Calculations on K2NaCl3 (P-3m1) (+0.75% biaxial strain in the (0001) plane) with PBEsol yield an a-axis length of 4.282 Å, a c-axis length of 10.44 Å, a density of 2.078 g/cc, a mean nearest-neighbor separation of 2.993 Å, a shortest K–X distance (X in the first shell) of 3.093 Å and a maximum distance from K to its first-shell neighbors of 3.094 Å. With PBEsol, we obtain for TaWCN (Pmm2) (+2% biaxial strain in the (001) plane) an a-axis length of 2.905 Å, a unit-cell edge length b of 2.979 Å, a c-axis length of 4.998 Å, a density of 15.01 g/cc, a mean nearest-neighbor separation of 2.220 Å and a shortest Ta–X distance (X in the first shell) of 2.228 Å. Calculations on Sr2CaV2O7 (I4/mmm) with PBE+U yield an a-axis length of 3.945 Å and a c-axis length of 19.79 Å. With r²SCAN, we obtain for CaZnSi2O6 clinopyroxene an a-axis length of 9.814 Å, a unit-cell edge length b of 8.950 Å, a c-axis length of 5.256 Å, a density of 3.854 g/cc, a mean nearest-neighbor separation of 1.730 Å and a ∠(a, c) of the conventional cell of 105.9 °. Experimentally, it has a = 9.796, b = 8.978, c = 5.251 Å (X-ray diffraction, on the paper's own axes). With r2SCAN+D3(BJ), we obtain for TiSn3Se8 (P2/m) (+0.75% biaxial strain in the (100) plane) an a-axis length of 6.114 Å, a unit-cell edge length b of 7.611 Å, a c-axis length of 6.599 Å, a density of 5.601 g/cc, a mean nearest-neighbor separation of 2.645 Å and a shortest Sn–X distance (X in the first shell) of 2.695 Å. With r²SCAN, we obtain for Mg2GaVP4 (I-4) an a-axis length of 5.730 Å, a c-axis length of 10.74 Å, a density of 2.761 g/cc, a mean nearest-neighbor separation of 2.348 Å, a shortest Mg–X distance (X in the first shell) of 2.558 Å and a maximum distance from Mg to its first-shell neighbors of 2.565 Å. Calculations on CuHfF6 (P-1) with PBEsol yield an a-axis length of 5.617 Å, a unit-cell edge length b of 5.620 Å, a c-axis length of 5.622 Å, a density of 4.696 g/cc, a mean nearest-neighbor separation of 1.991 Å and a shortest F–X distance (X in the first shell) of 1.989 Å. Calculations on La2NBr3 (Ibam) (at 3 GPa) with r²SCAN yield an a-axis length of 7.104 Å, a unit-cell edge length b of 14.02 Å, a c-axis length of 6.276 Å, a density of 5.649 g/cc, a mean nearest-neighbor separation of 2.704 Å and an average nearest-neighbor distance at the 2-coordinate La site of 2.362 Å. Calculations on In3GaAl2N6 (Cm) (+1.2% biaxial strain in the (001) plane) with PBEsol yield an a-axis length of 12.38 Å, a unit-cell edge length b of 3.357 Å, a c-axis length of 7.870 Å, a density of 5.802 g/cc, a mean nearest-neighbor separation of 1.989 Å and a shortest In–X distance (X in the first shell) of 2.092 Å. With PBEsol, we obtain for ZrMoO6 (Pmm2) an a-axis length of 3.863 Å, a unit-cell edge length b of 7.769 Å, a c-axis length of 4.122 Å, a density of 3.801 g/cc, a mean nearest-neighbor separation of 1.890 Å and a shortest Mo–X distance (X in the first shell) of 1.724 Å. Calculations on Y2Cl3 (C2/m) (+3.6% biaxial strain in the (001) plane) with PBE (remark: doubtful) yield an a-axis length of 16.26 Å and a c-axis length of 10.30 Å. Experimentally, Y2Cl3 (C2/m) has a = 15.144, b = 3.825, c = 10.077 Å (powder, Guinier X-ray diffraction, on the paper's own axes). Calculations on Ag5AsBr2 (R-3m) with PBEsol yield an a-axis length of 4.348 Å, a c-axis length of 32.58 Å, a density of 7.230 g/cc, a mean nearest-neighbor separation of 2.695 Å, a shortest Br–X distance (X in the first shell) of 2.893 Å and a maximum distance from Br to its first-shell neighbors of 3.215 Å.